DFT results

BaZrCl6 (R-3) by r2SCAN+rVV10 -> calculated band gap 4.01 eV
NaSrCo2F7 (Imma) by r2SCAN -> calculated band gap 1.61 eV
Pb2O(OH)I (C2/m) by r2SCAN+rVV10 -> calculated band gap 2.28 eV
KBi2CuS4 (Cmc2_1) by HSE06 -> calculated band gap 1.41 eV
NaCuZnS2 (P2_1/m) by HSEsol -> calculated band gap 1.77 eV
K5YO4 (I-42m) by HSE06 -> calculated band gap 3.81 eV
Rb2MnSb4O12 (C2/m) by r2SCAN -> calculated band gap 1.32 eV
LiBaSrAlO4 (Cmc21) by PBE -> calculated band gap 3.46 eV
CuGaI4 (I-4) by HSEsol -> calculated band gap 2.96 eV
CsBeF3 (Cmc2_1) by an optimally tuned hybrid with spin-orbit coupling -> calculated band gap 12.29 eV
MgNi2Cl6 (C2/m) by r2SCAN+U -> calculated band gap 3.42 eV
HfCoCuAl4 (P4/mmm), nonmagnetic calculation by r2SCAN -> calculated band gap 0.00 eV
CsInSn2S6 (P-31m) by PBE -> calculated band gap 1.66 eV; vs measured: CsInSn2S6 (trigonal): band gap = 2.47 eV
Li2GeO3 (Cmc2_1) by PBEsol -> calculated band gap 3.69 eV; vs measured: optical gap = 6.0 eV
MgGa2Te4 (P2_1) by HSE06 -> calculated band gap 1.55 eV
CoF3 (C2/c) by r2SCAN+U -> calculated band gap 2.45 eV